Calculated properties

Sn4Te4SSe3 [Cm] by HISS -> theoretical bandgap 0.00 eV
Sr3ZnN2O [P4/mmm] by vdW-DF3-opt1 -> mean atomic volume 18.0 A^3/atom
HfCuIn [P63/mmc] by r²SCAN+SOC -> enthalpy of formation -0.19 eV/atom
Mg3MoP4 [Pmn21], +1% [100] uniaxial strain, lateral dimensions fixed by DFT-r2SCAN -> strain energy per atom 0.609 meV/atom, tension-positive uniaxial stress 0.836 GPa
CaGa2O4 [Cmcm] by MACE-MPA-0 (machine-learned potential) -> lowest zone-center optical phonon frequency (negative if imaginary) -119.3 cm^-1
Ti2Mg [I4/mmm] by DFT-r2SCAN (remark: without LO-TO splitting) -> highest Γ-point phonon frequency 289 cm^-1
KInO2 [P63/mmc] by DFT-PBEsol -> elastic stiffness constant C33 166.1 GPa, elastic stiffness constant C44 37.89 GPa, Hill-averaged Poisson ratio 0.279, longitudinal acoustic velocity (polycrystalline average) 5.504 km s⁻¹, transverse acoustic velocity vT in polycrystalline form 3.050 km s⁻¹, Debye temperature from elastic constants 416.4 K
Hf3ZrO8 [P-4m2], -2.25% biaxial strain parallel to (100) by DFT-HSE06 -> theoretical minimum direct band gap 5.956 eV
GaAl5PAs5 [P3m1], -1.2% biaxial strain parallel to (0001) by GW (G₀W₀@r²SCAN) -> theoretical bandgap 2.11 eV
LiZn2GaS4 [I-42m] by SevenNet-l3i5 (machine-learned potential) -> elastic stiffness constant C44 35.50 GPa, Hill-averaged Poisson ratio 0.307, longitudinal acoustic velocity (polycrystalline average) 5.093 km s⁻¹, transverse acoustic velocity vT in polycrystalline form 2.688 km s⁻¹, Debye temperature from elastic constants 328.4 K
CoInSi [P21/m], +3% biaxial strain parallel to (010), zero out-of-plane strain by DFT-HSE06 -> lowest zone-center optical phonon frequency (negative if imaginary) 95.65 cm^-1
CdIn2SiAsP3 [Cm] by DFT-PBEsol -> enthalpy of formation -0.19 eV/atom
Sc3Pt2Al [Immm], -3% biaxial strain parallel to (001), zero out-of-plane strain by DFT-PBEsol -> electronic DOS in a window of about ±0.2 eV centered on the Fermi energy 0.614 states/eV per atom, strain energy per atom 28.18 meV/atom, average in-plane normal stress (+ tensile, − compressive) -8.857 GPa
Si4Ge3Sn [Cm] by PET-OMAD-S (machine-learned potential) -> lowest zone-center optical phonon frequency (negative if imaginary) 39.36 cm^-1
Sn3Te [P4/mmm] by MS0 (remark: doubtful) -> electronic DOS in a window of about ±0.2 eV centered on the Fermi energy 0.511 states/eV per atom, average electron speed at the Fermi level 7.619 10⁵ m/s
CdMg4SSe4 [Imm2] by PET-OMAD-S (machine-learned potential) -> bulk modulus B 48 GPa
Cs2Na2SeTe [P4mm] by PET-OMat-S (machine-learned potential) -> mean atomic volume 38.2 A^3/atom
HfGe [Cmcm] by MS-B86bl -> electronic DOS in a window of about ±0.2 eV centered on the Fermi energy 0.301 states/eV per atom
LiRh2Al [Fm-3m] by DFT-PBEsol -> mean atomic volume 12.5 A^3/atom
two-layer pseudowollastonite (calcium metasilicate), +1.2% [001] uniaxial strain by M06-SX -> theoretical minimum direct band gap 6.811 eV
Cd2MnI6 [P-31m], constrained to the Ca2MnI6 lattice by HLE17 -> magnetic moment per atom 0.56 μB/atom
BaCaIr2Ge6 [Amm2], at 12 gigapascals by DFT (LDA) -> mean atomic volume 17.8 A^3/atom
strontium sulfide [R3m] by PET-MAD-S 1.6 (machine-learned potential) -> mean atomic volume 27.7 A^3/atom; vs experiment: SrS (Fm-3m): volume 27.14 Å³/atom (diffraction)
TaNbAsBi [Pmm2] by DFT-r2SCAN -> lowest zone-center optical phonon frequency (negative if imaginary) 45.29 cm^-1
Y2InGe [Amm2] by DFT-PBEsol -> enthalpy of formation -0.74 eV/atom
CaCu2SiSe4 [I-42m] by HSEsol -> bulk modulus B 55 GPa
CoBi [P63/mmc] by PET-OMAD-S (machine-learned potential) -> mean atomic volume 18.0 A^3/atom
SiSn [Fmmm], -0.8% biaxial strain in the (010) plane by GFN1-xTB (tight binding) (remark: doubtful: it relaxed to a cell whose proportions differ from the given one's by over 8%) -> mean atomic volume 27.6 A^3/atom
Ni2SnO4 [Fd-3m] by r²SCAN+rVV10 (remark: not the ground state) -> mean atomic volume 11.0 A^3/atom
Rh5Pt [P4/mmm] by WC -> theoretical bandgap 0.00 eV
Na2Li2CaP2 [R-3m], constrained to the Na2Li2SrP2 lattice by DFT-PBEsol (remark: doubtful) -> static εr 18.3
MgLuAu2Zn2 [P-3m1] by DFT-r2SCAN -> mean atomic volume 18.3 A^3/atom